DFT results

As measured, CsBr (Pm-3m) has a band gap of 7.3 eV (CsCl type, mostly low-temperature values).
Q: What does PBE0 give for B2 CsBr?
A: The calculated direct band gap is 6.203 eV.

Task: estimate the DFT (LDA) result for Sr2RuSnO6 (Fm-3m).
Answer: total magnetic moment per atom 0.20 μB/atom

When unstrained FeCl2 (R-3m) is measured, the ordered moment is 4.2 μB (for Fe, 4.2 K).
Q: What does rSCAN give for iron chloride (FeCl2) (C2/m) (in the MnCl2 lattice)?
A: The maximum local spin moment is 3.605 Bohr magnetons.

In the lab, Sb (Pm-3m) shows a volume of 31.55 Å³/atom (diffraction).
Task: estimate the PBEsol+D3(BJ) result for simple cubic Sb (initial space group: Pm-3m).
Answer: volume 27.3 A^3/atom

Experimentally, MgTe (phase not stated) has a zone-centre TO phonon of 235 cm⁻¹ (300 K, Raman spectroscopy).
Task: estimate the DFT-r2SCAN result for zincblende MgTe (remark: without LO-TO splitting).
Answer: highest optical phonon frequency at Γ 238 cm^-1

Experimentally, GeS0.5Se0.5 (alloy, Pnma) at ambient pressure has a band gap of 1.28 eV (optical absorption).
Task: estimate the GW (G₀W₀@PBE) result for ordered GeS0.5Se0.5 (R-3m) (at 1 GPa) (remark: doubtful: the gap is so narrow that the bands may be crossed or inverted).
Answer: calculated band gap 0.04 eV

Task: estimate the PET-MAD-S 1.6 (machine-learned potential) result for Bi2Na2Se3S (Imm2).
Answer: volume 25.7 A^3/atom

Experimentally, unstrained BN (P-6m2) has an optical gap of 6.04 eV (deep-UV cryogenic micro-photoluminescence of the exciton).
Task: estimate the rev-vdW-DF2 result for BN (P-6m2) (biaxial ε∥ = +1%, (0001) plane).
Answer: calculated band gap 4.23 eV

Experimentally, SnO2 (P42/mnm) has a band gap of 3.8 eV (rutile, powder, UV-vis-NIR diffuse reflectance).
Task: estimate the DFT-PBEsol result for rutile SnO2.
Answer: calculated band gap 0.92 eV

In the lab, Mo (Im-3m) shows a volume of 15.58 Å³/atom (diffraction).
Q: What does DFT-PBE give for Mo (Fm-3m)?
A: The volume is 16.0 A^3/atom.

Task: estimate the DFT (LDA) result for the In-Cu compound In2Cu (P4/mmm) (at 20 GPa).
Answer: average DOS within approximately ±0.2 eV of the Fermi level 0.290 states/eV per atom

Q: What does PET-OMat-S+D3(BJ) (machine-learned potential) give for ordered Ga0.75Al0.25As (Amm2)?
A: The volume is 22.9 A^3/atom.

Q: What does DFT-PBE give for strontium rhodium tantalum oxide (Sr4RhTaO8) (C2/m) (remark: doubtful: it includes the strain energy of another functional's geometry)?
A: The ΔEf is -2.75 eV/atom.

Q: What does PBE+D3(BJ) give for InSbSe2Te (R3m)?
A: The bulk modulus B is 37 GPa.

Q: What does DFT-PBE give for ordered Mg0.5Cd0.5Te (R3m) (biaxial ε∥ = +1.5%, (0001) plane)?
A: The electron effective mass is 0.11 m_0.

Task: estimate the MACE-MPA-0 (machine-learned potential) result for the Ta-Ti-Ru compound TaTiRu2 (P4/mmm).
Answer: G_VRH 58.76 GPa, modulus of elasticity (Hill average) 162.2 GPa, Poisson's ratio (Voigt–Reuss–Hill average) 0.380, polycrystalline longitudinal sound velocity 5.068 km s⁻¹, aggregate shear-wave velocity VS 2.231 km s⁻¹ and Debye characteristic temperature from elastic data 303.0 K

Task: estimate the MACE-MPA-0+D3(BJ) (machine-learned potential) result for ordered GaTe0.5Se0.5 (P-3m1) (biaxial ε∥ = +1%, (0001) plane).
Answer: volume 27.4 A^3/atom

Q: What does DFT-PBEsol give for Al2CS (P3m1)?
A: The lattice parameter along the a axis is 3.435 Å, the unit-cell parameter c is 6.026 Å, the calculated density is 2.644 g/cm³, the average nearest-neighbour interatomic distance is 2.036 Å, the minimum distance from Al to its nearest neighbors is 1.909 Å and the longest Al–X distance (X = first-shell neighbor) is 2.014 Å.

Q: What does DFT-PBEsol give for Au2O3I (R-3m) (at 12 GPa)?
A: The calculated band gap is 0.00 eV.

Task: estimate the DFT-PBEsol result for the Pt-Cu-Hg compound Pt3Cu2Hg3 (P4mm) (biaxial ε∥ = -1%, (001) plane).
Answer: average DOS within approximately ±0.2 eV of the Fermi level 0.378 states/eV per atom, energy relative to the unstrained structure 1.415 meV/atom and mean biaxial stress (tension positive) -1.142 GPa

Task: estimate the DFT-PBEsol result for SbNbS4 (Cmmm).
Answer: lattice parameter along the a axis 8.586 Å, lattice constant b 8.643 Å, unit-cell parameter c 3.640 Å, calculated density 4.216 g/cm³ and average nearest-neighbour interatomic distance 2.463 Å

Q: What does HSEsol give for GaAlIn2AsSb3 (Amm2) (remark: doubtful: the step to a band edge, which was taken from another method's bands, may not hold here)?
A: The calculated band gap is 0.00 eV.

In experiments on unstrained BaSnS2 (P21/c), the volume is 28.57 Å³/atom (diffraction).
Task: estimate the DFT (LDA) result for barium tin sulfide (BaSnS2) (P2_1/c) (biaxial ε∥ = +2%, (010) plane).
Answer: volume 27.8 A^3/atom

When EuFe2As2 (I4/mmm) is measured, the volume is 18.50 Å³/atom (diffraction).
Q: What does DFT-PBE give for europium iron arsenide (EuFe2As2) (I4/mmm)?
A: The volume is 17.0 A^3/atom.